formula	symmetry	system	method	remark	result	measured
orthorhombic CuZn3Ga	#63	-	vdW-DF-C09	doubtful: it includes the strain energy of another functional's geometry	E_form -0.01 eV atom⁻¹	-
rhombohedral gallium monotelluride (GaTe)	#166	-	DFT-r2SCAN	-	calculated lowest direct band-gap energy E_dir 0.966 eV	GaTe (P63/mmc): smallest direct gap = 1.45 eV (film, optical transmission)
rhombohedral Y3HfNi8	#160	neutral V_Y center (next to 12 Ni and 4 Y), simulation box of 36 atoms	DFT-r2SCAN	-	near-Fermi-level density of states (DOS, window half-width ≈ 0.4 eV) 0.751 states/eV per atom	-
Ta2W3	R-3m	(11-20) surface, 9.0 Å film	DFT-HSE06	doubtful: it includes the strain energy of another functional's geometry	surface energy γ 3.37 J/m2	-
tetragonal LaPdZnGe2(1 0 0) surface	#119	thickness t = 4.2 Å	r²SCAN+SOC	doubtful	vacuum work function 4.08 eV	-
trigonal Pt2AuTe3(0001) surface	#164	thickness t = 10.2 Å	r²SCAN+SOC	doubtful: it includes the strain energy of another functional's geometry	surface energy γ 0.24 J/m2	-
hexagonal NbAuAl(11-20) surface	#187	thickness t = 6.6 Å	DFT (LDA)	doubtful: the smearing may have much effect on the result	vacuum work function 4.54 eV	-
tetragonal Ti2Au3	#129	-	DFT-HSE06	-	near-Fermi-level density of states (DOS, window half-width ≈ 0.2 eV) 0.321 states/eV per atom; spin polarisation of the electronic states near the Fermi level 14.33 %; highest spin moment of any atom 0.609 μ_B	-
rhombohedral Ta3Nb4C7	#166	-	r²SCAN+SOC	-	near-Fermi-level density of states (DOS, window half-width ≈ 0.4 eV) 0.327 states/eV per atom	-
Sn2NiF6	-	Cr_Ni center in a sheet, 1 in every 4 substituted	DFT-r2SCAN	-	total magnetization of the cell 8 μ_B; highest spin moment of any atom 2.558 μ_B	-
B2 TiRu	#221	As_Ti center, 1 in every 16 substituted	DFT-HSE06	-	near-Fermi-level density of states (DOS, window half-width ≈ 0.4 eV) 0.149 states/eV per atom	-
monoclinic Mn3Fe4(1 1 0) surface	#12	thickness t = 7.6 Å	DFT-HSE06	-	calculated band gap Eg 0.00 eV	-
cubic NbRhCu4	#216	neutral Nb_Rh center, simulation box of 24 atoms	DFT-PBEsol	-	near-Fermi-level density of states (DOS, window half-width ≈ 0.4 eV) 0.672 states/eV per atom	-
tetragonal PtNiSi	#129	-	optB88-vdW	-	near-Fermi-level density of states (DOS, window half-width ≈ 0.4 eV) 0.183 states/eV per atom	-
tetragonal GaAl2P2Sb	#119	-	DFT-PBEsol	-	electron effective mass m* 0.35 m_0	-
TaRu3Co2Al4	Amm2	(010) surface, 8.4 Å film	DFT-PBEsol	-	near-Fermi-level density of states (DOS, window half-width ≈ 0.2 eV) 0.669 states/eV per atom; spin polarisation of the electronic states near the Fermi level -1.77 %; highest spin moment of any atom 0.301 μ_B	-
C16 Al2Cu	-	Ni_Al center, Ni doping level: 25%	DFT-r2SCAN	-	near-Fermi-level density of states (DOS, window half-width ≈ 0.4 eV) 0.389 states/eV per atom	-
monoclinic Sc6Zn6SnSi2	#12	-	DFT (LDA)	-	E_form -0.50 eV atom⁻¹	-
tetragonal RhCo(1 1 0) surface	#123	thickness t = 9.2 Å	PBEsol+SOC	-	vacuum work function 4.90 eV	-
KLi2As	R-3m	neutral Li vacancy, 52-atom cell	DFT-r2SCAN	-	calculated widest band gap in the vicinity of the Fermi level 0.906 eV; calculated energy of the lowest unoccupied state relative to the highest occupied state 0.000 eV	-
Sn5Ge8C	Cm	Pb substituting for Sn (site 5 of 5), 1 in 15	HSE12s	-	calculated energy of the lowest unoccupied state relative to the highest occupied state 0.000 eV	-
hexagonal dinickel silicide (Ni2Si)	#189	In_Si center (11-fold site), 1 in every 9 substituted	BEEF-vdW	doubtful: it includes the strain energy of another functional's geometry	substitution energy E_sub 1.86 eV	-
cubic Nb3Ir	#223	Cd_Nb center, 1 in every 24 substituted	DFT-HSE06	-	near-Fermi-level density of states (DOS, window half-width ≈ 0.4 eV) 0.454 states/eV per atom	-
orthorhombic MgZn2O3	#31	-	DFT-HSE06	-	calculated lowest direct band-gap energy E_dir 2.958 eV	MgZn2O3 (alloy, P63mc): band gap = 3.99 eV (film, optical transmission)
tetragonal Co2ZnGe	#123	-	r²SCAN+rVV10	-	calculated band gap Eg 0.00 eV	-
monoclinic PbCd3S3Se	#8	neutral V_Pb center (next to 2 S and 2 Se), simulation box of 32 atoms	TPSSh	doubtful	calculated widest band gap in the vicinity of the Fermi level 0.528 eV; total magnetization of the cell 0.500 μ_B; highest spin moment of any atom 0.049 μ_B	-
Ac4CoCl5	Immm	(100) surface, 6.0 Å film	SevenNet-l3i5 (machine-learned potential)	-	surface energy γ 0.30 J/m2	-
K2HgGeSe4	I-42m	(100) surface, 11.9 Å film	DFT-HSE06	-	electron affinity (EA) 3.44 eV	-
tetragonal ReOCl4	#79	N_O center, 1 in every 5 substituted	DFT-HSE06	doubtful	calculated widest band gap in the vicinity of the Fermi level 1.018 eV	-
monoclinic Hf4SSe6Te	#8	2D slab, 2 layers thick	HSE06+D3	-	cleavage energy 0.24 J/m2	-
orthorhombic ordered Ta0.125Nb0.875P	#35	-	AM05	-	near-Fermi-level density of states (DOS, window half-width ≈ 0.4 eV) 0.250 states/eV per atom	-
cubic AgAuSn	#216	neutral Au_Sn center, relative to the pure elements, supercell of 24 atoms	AM05	doubtful: it includes the strain energy of another functional's geometry	E_form 1.25 eV	-